First-principles data

| formula | space group | case | method | remark | cell volume per atom [Å³ per atom] | experimental value |
|---|---|---|---|---|---|---|
| LaLuAl2O6 | R32 | - | r2SCAN | - | 10.4 | - |
| Pb4SnSe5 | R-3m, rhombohedral | - | GFN1-xTB (tight binding) | - | 25.2 | - |
| VZr2Ge6 | C222, orthorhombic | - | HSEsol | - | 16.3 | - |
| Ag2ZnCl4 | Aem2 | - | PBEsol | - | 24.6 | - |
| thortveitite-type In2Si2O7 | - | at p = 3 GPa | PET-OMat-S (machine-learned potential) | - | 12.2 | In2Si2O7 (C2/m) at ambient pressure: volume 11.89 Å³/atom (300 K, diffraction) |
| Rh2CrCd | P4/mmm, tetragonal | - | PET-OMat-S (machine-learned potential) | - | 15.0 | - |
| Ni2Sc3Si3 | Cmcm, orthorhombic | - | PBE | - | 15.8 | volume 15.80 Å³/atom (diffraction) |
| TiZrMo2Si4 | Pm, monoclinic | - | r2SCAN | - | 15.0 | - |
| AgNiCo3Nb | R3m, rhombohedral | at p = 2 GPa | r2SCAN | - | 12.6 | - |
| NiFeSi | P6_3/mmc, hexagonal | - | HSE06 | doubtful | 11.5 | - |
| AsSbSeTe2 | C2, monoclinic | at p = 4 GPa | TPSS | - | 26.3 | - |
| AlRuSr2O6 | Fm-3m, cubic | - | OFR2 | not the ground state | 11.4 | - |
| MnTe2 | Cmce, orthorhombic | under biaxial strain of +1.6% in the (001) plane | r2SCAN+rVV10 | - | 27.4 | unstrained MnTe2 (Pa-3): volume 27.89 Å³/atom (diffraction) |
| HfY5N6 | C2/m, monoclinic | at p = 5 GPa | MACE-MPA-0 (machine-learned potential) | - | 13.8 | - |
| CoZrLiSi | F-43m, cubic | - | HSE06 | - | 12.9 | - |
| Ge2C3 | R3m | at 2 GPa | PBEsol | - | 10.8 | - |